compound & symmetry & system & functional & result & lab value \\
\hline
matlockite-type CaHBr & - & - & HSE06 & calculated minimum direct energy gap 5.20 eV & - \\
LuOCl & R-3m, no. 166 & - & HSE06 & calculated minimum direct energy gap 6.35 eV & - \\
ZnRh2Se4 (zinc rhodium selenide) & Fd-3m, no. 227 & - & r²SCAN & mass density 6.83 g/cm3; E_hull (compound itself excluded from the hull) 5 meV/atom; cohesive energy E_c 3.81 eV atom⁻¹ & - \\
α-LiGaO2 & - & - & r²SCAN & cell volume per atom 8.8 Å^3/atom & LiGaO2 (Pna21): volume 10.75 Å³/atom (diffraction) \\
Ba-Y-Ir-Pt compound BaY2IrPt & Pmmn, no. 59 & (001)-oriented surface & r2SCAN+rVV10 & specific surface energy 0.34 J/m^2 & - \\
Ge: germanium with 2 C and 1 P added, and 4 Ge removed, in charge state +1, structure 7ddcc1 & - & - & our DFT code (PBEsol) & energy change from the start 0.10 eV & - \\
ZrMoRu2P2 (zirconium molybdenum ruthenium phosphide) & Pmn2_1, no. 31 & - & PBEsol & cell volume per atom 14.0 Å^3/atom & - \\
Lu2Co2Ga10H (lutetium cobalt gallium hydride) & I4mm, no. 107 & spin-unpolarized & r²SCAN & mass density 8.32 g/cm3; cohesive energy E_c 3.59 eV atom⁻¹; DOS(E_F) 0.255 per eV per atom & - \\
ZnGeO3 & C2/m, no. 12 & - & HSE06 & net magnetic moment μ 0.00 μ_B/atom & - \\
BaSrFe2O6 (barium strontium iron oxide) & P4/mmm, no. 123 & - & r2SCAN+U & E_hull (compound itself excluded from the hull) 26 meV/atom; DOS(E_F) 0.14 per eV per atom & - \\
Ga2I3 & P21/c & - & r2SCAN+rVV10 & mass density 4.70 g/cm3; E_hull (compound itself excluded from the hull) 9 meV/atom; cohesive energy E_c 2.52 eV atom⁻¹ & - \\
⅔ CN + ⅓ I on Si(111) & - & - & VASP (HSE06) & IP 7.70 eV; vacuum level relative to the conduction band minimum 6.53 eV & - \\